A (110) slab of Ca5Mg4Y (P4/mmm) (10.9 Å film) was studied in HSE, where its calculated band gap equals 0.00 eV.

Within HSE12s, a (010) film of CdMg5S6 (about 11 Å thick ({110} on the underlying cubic axes), with Se for the outermost S) is found to have an ionization potential of 5.25 eV.

Within HSE12s, a (001) slab of Fe4Pd3Pt2 (C2/m) (15.3 Å film) is found to have a calculated band gap of 0.00 eV.

Within rVV10, Zr-site Ru (RuZr) in Se3Zr (P2_1/m) (1 in 8) (remark: doubtful: the average over energy may be far from the value at the Fermi level itself, and can even change the other way) is found to have a density of states within about 0.4 eV of the Fermi level of 0.188 states/eV per atom.

Sn substituting for Al (site 1 of 3) in InGa4Al3As8 (Pm) (1 in 6) was studied in HSE, where its calculated widest gap near the Fermi level equals 1.100 eV and its calculated gap between filled and empty levels equals 0.000 eV.

A (10-10) slab of CaLa2O6Zr (R-3) (3.4 Å film) was studied in HISS+SOC, where its electron affinity equals 1.34 eV.

A (100) slab of PbSe2 (I4/mcm) (9.6 Å film) was studied in r²SCAN (remark: doubtful: the gap is so narrow that the bands may be crossed or inverted), where its calculated band gap equals 0.05 eV.

The (010) surface of CrCo5 (Cm) (6.2 Å film) was studied in GGA-PBEsol (remark: doubtful), where its density of states within about 0.2 eV of the Fermi level equals 1.335 states/eV per atom.

A neutral missing Ba atom (VBa) in BaCaTe3Zn (Cmcm) (36-atom cell, from the pure elements) was studied in GAM (remark: doubtful: it includes the strain energy of another functional's geometry), where its formation energy equals 4.13 eV.

Within HISS, a (110) slab of InMnTi2 (P4/mmm) (6.4 Å film) (remark: doubtful: it includes the strain energy of another functional's geometry) is found to have a surface energy of 2.11 J/m2.

Within r²SCAN, Ir4Ni (R-3m) is found to have a lattice constant a of 2.698 Å, a lattice constant c of 32.30 Å, a density of 20.24 g/cm³, a mean distance to the nearest neighbour of 2.620 Å and a shortest distance between two atoms of 2.567 Å.

Within GGA-PBEsol, a neutral missing Pd atom (VPd) in La3Pd (Cmcm) (24-atom cell) is found to have a density of states within about 0.4 eV of the Fermi level of 1.339 states/eV per atom.

ordered PtIn1.5Ga0.5 (Pn-3m) was studied in r²SCAN, where its calculated band gap equals 0.00 eV.

Within SevenNet-0 (machine-learned potential), a (010) slab of HgSTe3Zn3 (Amm2) (12.7 Å film) is found to have a surface energy of 0.20 J/m2.

Within PET-OMAD-S (machine-learned potential), In2Mg (P-62m) is found to have a volume of 23.9 Å³/atom.

Within r²SCAN+D4, the (010) surface of InGa2As2Sb (Cm) (10.5 Å film) is found to have an electron affinity of 3.98 eV.

ordered In0.25Ga0.75As (Pm-3m) was studied in rSCAN, where its density of states within about 0.4 eV of the Fermi level equals 0.475 states/eV per atom.

The (100) surface of SrPd2P4 (I4/mmm) (6.9 Å film) was studied in DFT-LDA (remark: doubtful), where its work function equals 4.34 eV.

Within r²SCAN, Au substituting for Pt (site 2 of 4) in TiPt4Ni3Si8 (Pm) (1 in 8) is found to have a substitution energy of 1.75 eV.

Neutral C on the N site (CN) (next to 6 Zr) in CN4NbZr4 (R-3m) (30-atom cell, from the pure elements) was studied in GGA-PBEsol (remark: doubtful: it relaxed to a cell whose proportions differ from the given one's by over 8%), where its formation energy equals 1.89 eV.

Within GLLB-SC, CdSSeZn (Pm) is found to have a calculated widest gap near the Fermi level of 1.767 eV and a calculated gap between filled and empty levels of 1.767 eV. Measurements on Cd0.5Zn0.5S0.5Se0.5 (wurtzite, P63mc) find a band gap of 2.45 eV (film, 300 K, optical transmission).

Within HSE06+D3(BJ), VSn3SSe7 (Cm) is found to have a calculated band gap of 0.00 eV.

A (10-10) slab of BRbS2 (R-3c) (7.6 Å film) was studied in HSE, where its mean distance to the nearest neighbour equals 2.110 Å, its distance between the film's outermost nuclei equals 6.202 Å and its shortest distance between two atoms equals 1.656 Å.

Ba3CrNb2O9 (P-3m1) was studied in r²SCAN+rVV10, where its magnetic moment equals 0.13 μB/atom.

Within r²SCAN, Se-site Br (BrSe) in CuSc2Se4 (I4_1/amd) (1 in 16) is found to have a lattice constant a of 7.712 Å, a lattice constant c of 10.93 Å, a mean distance from the doped site to its 4 nearest neighbours of 2.802 Å and a change in volume per atom of 0.861 %.

A (11-20) slab of Ag2AsBa2Sb (P-6m2) (9.4 Å film) was studied in DFT-LDA, where its ionization potential equals 3.77 eV.

Within WC, AgCd2Cu3Ge2S2Te6 (P1) (remark: doubtful: it includes the strain energy of another functional's geometry) is found to have an energy of mixing from Cu2CdGeSTe3 and Ag2CdGeSTe3 in the Cm structure of 2.598 meV/atom.

Within r²SCAN+rVV10, the (010) surface of Ca2NiCuSn4 (Amm2) (8.7 Å film) is found to have a calculated band gap of 0.00 eV.

The (010) surface of TiAl5 (C2/m) (17.1 Å film) was studied in DFT-LDA (remark: doubtful: it includes the strain energy of another functional's geometry), where its surface energy equals 1.00 J/m2.

Within r²SCAN+SOC, a (001) slab of rock-salt CTh (7.9 Å film) is found to have a density of states within about 0.2 eV of the Fermi level of 0.275 states/eV per atom.

A (001) slab of η-AuSn4 (Ccce) (9.8 Å film) was studied in optB88-vdW (remark: doubtful: it includes the strain energy of another functional's geometry), where its surface energy equals 0.48 J/m2.

Pb substituting for Ga in Pd4Ga3Ge (R3) (1 in 12) was studied in r²SCAN, where its substitution energy equals 1.65 eV.